DFT results

Ti2Sn3O10 (Cmmm, No. 65) / PBE / compression modulus: 187 GPa
SnGeSe2 (Pmc21) / LDA / min. optical phonon freq. at Γ (imag. as negative): 34.66 cm^-1
Sb4S3Se3 (Pmc21, No. 26), +1.2% uniaxial strain along [001] / PBE+D3(BJ) / CBM effective mass: 0.38 mₑ
GaAlN2 (P3m1, No. 156), +0.75% uniaxial strain along [0001] / HSE06@PBE / calculated energy band gap: 3.76 eV
Hf3Zr3C2N2 (Pm, No. 6), +1.6% biaxial strain in the (010) plane / PW91 / average DOS within approximately ±0.2 eV of the Fermi level: 0.601 states/eV per atom
BaAl2TiO6 (P4/mmm) / MACE-MPA-0 (machine-learned potential) / C44: 64.66 GPa / Hill-averaged Poisson ratio: 0.295 / longitudinal sound velocity v_l (polycrystalline): 7.312 km s⁻¹ / transverse sound velocity v_t of the polycrystalline aggregate: 3.940 km s⁻¹ / θ_D from the mean sound velocity: 595.2 K
ScGe2SbTe5 (P3m1), +1% biaxial strain in the (0001) plane / rev-vdW-DF2 / strain along the (0001) plane normal: -0.808 %
TiV3O8 (P2/m, No. 10) / r²SCAN / minimum first-shell distance around O: 1.881 angstrom / longest O–neighbour distance in the first coordination sphere: 2.004 angstrom
In2AlAs2Sb (Imm2) / PBE / formation energy per atom: -0.21 eV/atom
β-divanadium hydride (C2/m, No. 12), +2% biaxial strain in the (001) plane / PBEsol / average volume per atom: 9.5 Å³ per atom
LaBi3O8 (Cm) / HSE06@PBE / calculated energy band gap: 1.66 eV
manganese sulfide (P63/mmc, No. 194), +2.25% shear strain between [1-100] and [0001] / PBEsol / density of states at the Fermi level: 0.044 states/eV per atom / largest single-site spin moment (m_max): 3.892 μ_B; vs expt.: unstrained MnS (α, Fm-3m): ordered moment = 5 μB (for Mn, low temperature, neutron diffraction)
W3MoSe8 (P-6m2, No. 187), +3% uniaxial strain along [11-20], other dimensions held / GFN1-xTB (tight binding) / orientationally averaged effective hole mass (harmonic average): 0.743 mₑ / strain energy E_s: 8.243 meV atom⁻¹ / applied uniaxial stress (σ > 0 for tension): 4.436 GPa
AlGa2N3 (P-3m1, No. 164) / PET-OMat-S+D3(BJ) (machine-learned potential) (remark: without LO-TO splitting) / ω_max(Γ): 698 cm^-1
stannite Cu2MnSnS4 (I-42m), +2.25% biaxial strain in the (001) plane, other dimensions held / PBEsol / average DOS within approximately ±0.2 eV of the Fermi level: 0.141 states/eV per atom / near-E_F spin polarization: 18.70 % / largest single-site spin moment (m_max): 3.978 μ_B / strain energy E_s: 9.167 meV atom⁻¹ / average in-plane stress (tensile positive): 3.343 GPa; vs expt.: unstrained Cu2MnSnS4 (I-42m): ordered moment = 4.28 μB (single crystal, for Mn, 2 K, single-crystal neutron diffraction)
GeSi7C8 (P3m1, No. 156), -1% uniaxial strain along [0001] / r²SCAN / orientationally averaged effective hole mass (harmonic average): 0.632 mₑ / strain energy E_s: 1.837 meV atom⁻¹ / applied uniaxial stress (σ > 0 for tension): -5.620 GPa
Hg3S2Se (P3m1, No. 156) / Stillinger-Weber (force field) (remark: without LO-TO splitting) / ω_max(Γ): 343 cm^-1
ruthenium / EAM (force field) / min. optical phonon freq. at Γ (imag. as negative): 159.5 cm^-1
Ta2O5 (Cmmm), +1.5% uniaxial strain along [100] / r²SCAN (remark: doubtful) / CBM effective mass: 0.44 mₑ
H2O (I41/amd) / SevenNet-l3i5+D3(BJ) (machine-learned potential) / formation energy per atom: -1.03 eV/atom; vs expt.: H2O (ice, P63/mmc): formation enthalpy = -292.72 kJ/mol (298 K)
boron nitride (Fmm2, No. 42), -3% uniaxial strain along [001] / rev-vdW-DF2 / strain energy E_s: 22.07 meV atom⁻¹ / applied uniaxial stress (σ > 0 for tension): -26.47 GPa
WMoN2 (Pmm2, No. 25) / SevenNet-0 (machine-learned potential) / compression modulus: 335 GPa
Ti6GaBSb (P-6), at 12 GPa / r²SCAN / average DOS within approximately ±0.2 eV of the Fermi level: 0.547 states/eV per atom
Sc2TiSiO7 (Cm, No. 8) / optB88-vdW (remark: doubtful) / CBM effective mass: 3.36 mₑ
Ti2PdCoSi4 (Pm, No. 6) / PBEsol / average DOS within approximately ±0.2 eV of the Fermi level: 0.369 states/eV per atom
Al2NP (R3m, No. 160), +2% uniaxial strain along [1-100] / PET-MAD-S 1.6 (machine-learned potential) (remark: without LO-TO splitting) / ω_max(Γ): 674 cm^-1
manganese telluride (P63/mmc, No. 194), +1.5% biaxial strain in the (11-20) plane / WC+SOC / net spin moment: 0.00 μB per atom
HfWSi (P3m1, No. 156) / PET-OMat-S (machine-learned potential) (remark: without LO-TO splitting) / ω_max(Γ): 417 cm^-1
Mo2NbN3 (P-3m1) / PBE / average DOS within approximately ±0.2 eV of the Fermi level: 0.574 states/eV per atom
Co2NiCu2 (Imm2, No. 44), -0.5% biaxial strain in the (010) plane / MACE-MPA-0 (machine-learned potential) / average volume per atom: 11.3 Å³ per atom
CsBa2PBr2 (P-6m2, No. 187) / LDA / unit cell dimension a: 4.495 angstrom / c-axis lattice parameter: 12.57 angstrom / volumetric mass density: 4.518 g/cc / mean nearest-neighbour distance: 3.284 angstrom
InFeO3 (R32, No. 155), +1.5% uniaxial strain along [0001] / PBE / net spin moment: 0.00 μB per atom